Comparing methods with experiment: volume

C14H8Cd3N10S6 (P-1): calculated: r2SCAN+rVV10 14.78 Å³/atom | lab: 15.24 Å³/atom (293 K, diffraction)
Pr2Zn3Ge6 (Cmcm): calculated: DFT (r2SCAN) 19.94 Å³/atom; r2SCAN+rVV10 19.66 Å³/atom | lab: 19.79 Å³/atom (293 K, diffraction)
TbZnB5O10 (P21/c): calculated: DFT (r2SCAN) 8.92 Å³/atom | lab: 9.00 Å³/atom (diffraction)
C6H3N3O2S (P21/c): calculated: r2SCAN+rVV10 10.77 Å³/atom | lab: 11.31 Å³/atom (150 K, diffraction)
C20H24N2 (P-1): calculated: r2SCAN+rVV10 8.73 Å³/atom | lab: 9.43 Å³/atom (293 K, diffraction)
C22H4F10N4O2 (P-1): calculated: r2SCAN+rVV10 10.47 Å³/atom | lab: 11.19 Å³/atom (205 K, diffraction)
Rb2GeB4O9 (P21): calculated: DFT (r2SCAN) 13.63 Å³/atom | lab: 13.58 Å³/atom (293 K, diffraction)
AlWO4 (C2/m): calculated: DFT (r2SCAN) 9.9 Å³/atom; DFT (LDA) 9.672 Å³/atom; hybrid DFT (HSE06) 9.84 Å³/atom | lab: 9.78 Å³/atom (diffraction)